First-principles data

| Formula | Space group | observed | Method | Atomic volume [Å^3/atom] |
|---|---|---|---|---|
| Be2ScF7 | C2/m, no. 12 | - | r2SCAN | 17 |
| Th3NiIr2Ga3 | P-62m, no. 189 | - | r2SCAN | 20 |
| KSiF5 | P4_2nm, no. 102 | - | PBE | 25 |
| Cs2La3Bi3F20 | Fmm2 | - | HSE06 | 17 |
| C14 YOs2 | - | - | PBE | 18 |
| GaAlSiO4 | P6_3, no. 173 | - | PBE | 15 |
| NiSiSe | P213 | - | PBE | 16 |
| HfZrO2S2 | P4mm, no. 99 | - | r2SCAN+rVV10 | 14 |
| SrGe3 | I4/mmm, no. 139 | - | r2SCAN | 23 |
| Mn2CrO4 spinel | Fd-3m, no. 227 | - | r2SCAN | 11 |
| Li2CaGeO4 | Pmn2_1, no. 31 | Li2CaGeO4 (I-42m): volume 10.89 Å³/atom (diffraction) | PBE | 12 |
| BiPdO2I | Cmcm, no. 63 | - | HSE06 | 21 |